HgS [R3m] by PET-MAD-S 1.6 (machine-learned potential) => volume 26.2 Å³/atom; vs experiment: HgS (F-43m): volume = 25.05 Å³/atom (diffraction)
orthorhombic AgGaSeTe [I2$_{1}$2$_{1}$2$_{1}$, no. 24] by LDA => volume 26.7 Å³/atom